Calculated properties

Task: estimate the DFT (PBEsol) result for Ga5AlSb6 (R3).
Answer: volume per atom 28.7 A^3/atom

Task: estimate the rev-vdW-DF2 result for Hf2S3Se3Zr (P3m1, trigonal).
Answer: volume per atom 23.5 A^3/atom

Q: What does optB88-vdW give for δ′-NNb (uniaxial strain ε = +2% along [0001])?
A: The volume per atom is 10.9 A^3/atom.
As measured, unstrained NNb (P63/mmc) has a volume of 10.55 Å³/atom (diffraction).

Q: What does GFN1-xTB (tight binding) give for ordered Zr0.25Ti0.75O2 (P2, monoclinic)?
A: The volume per atom is 9.7 A^3/atom.

Task: estimate the DFT (PBE) result for Co4Pd (Cmcm, orthorhombic) (uniaxial strain ε = +1.5% along [100]).
Answer: volume per atom 12.0 A^3/atom

Task: estimate the DFT (PBEsol) result for C2InMgP2 (Pmm2, orthorhombic).
Answer: volume per atom 16.6 A^3/atom

Task: estimate the CHGNet 0.3.0 (machine-learned potential) result for Al2B3Sb5 (I-4m2, tetragonal) (ε_biax = -0.5% in the (001) plane) (remark: doubtful: it relaxed to a cell whose proportions differ from the given one's by over 8%).
Answer: volume per atom 22.0 A^3/atom

Q: What does DFT (r2SCAN) give for ordered Hg0.5Zn0.5Te (R3m, rhombohedral)?
A: The volume per atom is 32.0 A^3/atom.